First-principles data

[vdW-DF-cx] fluorite-type Al2Pt (space group Fm-3m): volume = 17 Å³/atom; vs observed: volume = 17.20 Å³/atom (diffraction)
[DFT (PBE)] PbZnSSe (space group #156): mean electron mass = 0.38 m_e
[DFT (PBEsol)] 2H-SiC (space group P63mc), started as wurtzite: calculated smallest direct gap = 3.883 eV; vs observed: SiC (3C, F-43m): smallest direct gap = 6.0 eV (298 K)
[DFT (PBE)] cobalt platinum nickel silicide CoPt2NiSi4 (space group #6), +4.5% biaxial strain in the (001) plane, other dimensions held: calculated band gap = 0.0 eV